Crystal & Space group & System & Theory & Remark & Result & lab value \\
\hline
Cu$_{2}$PbO$_{2}$ & C2/c & - & DFT (PBE) & - & volume 16 Å³/atom & volume 15.08 Å³/atom (diffraction) \\
TaNbC & P2/m & - & WC & doubtful: it includes the strain energy of another functional's geometry & formation energy -0.6 eV/atom & - \\
rhombohedral SbI$_{3}$ & R-3 & - & PBE+D3 & - & computed smallest direct gap 2.011 eV & band gap 2.3 eV \\
CoZnO$_{3}$ & R-3 & +1% uniaxial strain parallel to [0001] & MACE-MPA-0 (machine-learned potential) & - & energy relative to the unstrained cell 0.510 meV/atom; uniaxial stress, positive in tension 1.680 GPa & - \\
WV$_{3}$O$_{8}$ & Pmmm & +4.5% [010]/[001] shear strain & PET-OMat-S (machine-learned potential) & doubtful: it relaxed to a cell whose proportions differ from the given one's by over 8% & energy relative to the unstrained cell 3.502 meV/atom; shear stress 2.267 GPa & - \\
ordered In$_{0.75}$Ga$_{0.25}$Se & P3m1 & - & PET-OMAD-S+D3(BJ) (machine-learned potential) & without LO-TO splitting & highest zone-center phonon frequency 261 cm-1 & - \\
Cd3ZnS4 & Pm & +0.5% biaxial strain in the (001) plane & Stillinger-Weber (force field) & - & energy relative to the unstrained cell 0.508 meV/atom; mean in-plane stress, positive in tension 0.692 GPa & - \\
CaCdCl$_{4}$ & - & nanosheet & DFT (r2SCAN) & - & computed band gap 4.9 eV & - \\
LiInSn & P6$_{3}$/mmc & - & DFT (PBEsol) & - & formation energy -0.2 eV/atom & - \\
PtNi$_{3}$GeSi$_{3}$ & Pm & +1% uniaxial strain parallel to [100] & DFT (PBE) & - & density of states within about 0.2 eV of the Fermi level 0.312 states/eV per atom & - \\
pyrite-type MgTe$_{2}$ & Pa-3 & -1.5% (111) biaxial strain & HSE06@PBE & - & computed band gap 1.7 eV & - \\
MoIr & P-3m1 & - & DFT (r2SCAN) & - & density 15.84 g/cm³; mean distance to the nearest neighbour 2.708 Å; lattice constant a 2.746 Å; lattice constant c 18.50 Å; mean distance from the Ir site to its 12 nearest neighbours 2.738 Å & - \\
CdZnH2F2 & Cmmm & - & SevenNet-0 (machine-learned potential) & doubtful: it relaxed to a cell whose proportions differ from the given one's by over 8% & volume 12 Å³/atom & - \\
nitratine (NaNO3) & R-3c & +1.2% biaxial strain in the (0001) plane & DFT (PBEsol) & - & strain normal to the (0001) plane -1.355 % & - \\
ZnSiN2 & R-3m & - & DFT (PBEsol) & - & lowest optical phonon at the zone centre (negative if imaginary) 96.20 cm⁻¹; mean electronic relative permittivity 6.739; long-wavelength refractive index (mean over directions) 2.596; birefringence (extraordinary less ordinary index) 0.160 & ZnSiN2 (Pna21): refractive index 2.18 (film, at 676.4 nm, in the basal plane, TM guided mode, assumed to be n_y) \\
LiPOS & P3m1 & - & DFT (PBEsol) & - & density 2.815 g/cm³; mean distance to the nearest neighbour 2.230 Å; lattice constant a 3.204 Å; lattice constant c 5.704 Å; mean distance from the P site to its 7 nearest neighbours 2.275 Å & - \\